DFT results

Calculations on ZnC4H4SeS3 (space group P1) with PBEsol (remark: doubtful) yield an average electron effective mass of 1.57 m_0. Calculations on Rh2CuSi (space group P4/mmm) with r2SCAN yield a cell volume per atom of 13 Å³ per atom. Calculations on hexagonal KNaTe (space group P-62m) with HSE06 yield a calculated band gap of 2.5 eV. Calculations on tetragonal CaZnSi3 (space group I4mm) with rev-vdW-DF2 yield a cell volume per atom of 18 Å³ per atom. Calculations on orthorhombic ordered CdS0.75Se0.25 (space group Pmm2) with r2SCAN (remark: without LO-TO splitting) yield a highest-frequency Γ mode without LO–TO splitting of 287 cm^-1. Calculations on hexagonal GdTmIn (space group P6_3/mmc) with HISS yield a calculated band gap of 0.0 eV. With optB88-vdW, we obtain for orthorhombic PbSi4C (space group Imm2) (-3.6% axial strain along [010] at fixed cross-section) (remark: doubtful) an E_strained − E_unstrained of 13.18 meV atom⁻¹. Calculations on orthorhombic Cs2GeP2 (space group Ibam) (under biaxial strain of -3.6% in the (100) plane) with PBEsol+D3 yield a cell volume per atom of 31 Å³ per atom. With EAM (force field), we obtain for Co3PdNi8 (space group C2/m) a bulk modulus B0 of 177 GPa. Calculations on orthorhombic InTe (space group Pnnm) with r2SCAN (remark: doubtful: it relaxed to a cell whose proportions differ from the given one's by over 8%) yield a cell volume per atom of 33 Å³ per atom. Experimentally, InTe (Fm-3m) has a volume of 29.22 Å³/atom (diffraction). Calculations on orthorhombic InGaAlSb3 (space group Cmc2_1) with HSE06 yield a calculated Eg^dir of 0.914 eV. With PBEsol, we obtain for orthorhombic LuAuOS (space group Cmme) (remark: without LO-TO splitting) a highest-frequency Γ mode without LO–TO splitting of 521 cm^-1. With HISS, we obtain for orthorhombic AlGaCO (space group Pmm2) a maximum phonon frequency at Γ (simulation cell) of 856.4 cm^-1 and a mixing energy relative to Al2CO and Ga2CO in the P-4m2 structure of -11.25 meV atom⁻¹. Calculations on monoclinic Te4Bi3AsSe2 (space group Cm) with optPBE-vdW (remark: doubtful: the gap is so narrow that the bands may be inverted) yield an average electron effective mass of 0.11 m_0. Calculations on orthorhombic ordered Sc0.8In0.2N (space group Immm) with PBEsol (remark: doubtful) yield an average ε∞ of 10.30, a lattice thermal conductivity (κxx + κyy + κzz)/3 at room temperature of 14.71 W/m-K, a mean phonon thermal conductivity κph at room temperature, excluding phonon-isotope scattering of 14.72 W/m-K and a n∞ (orientational average) of 3.209. With HISS, we obtain for CsSrBiBr6 (space group P312) (+1.6% biaxial strain in the (11-20) plane, other dimensions held) a calculated Eg^dir of 4.846 eV.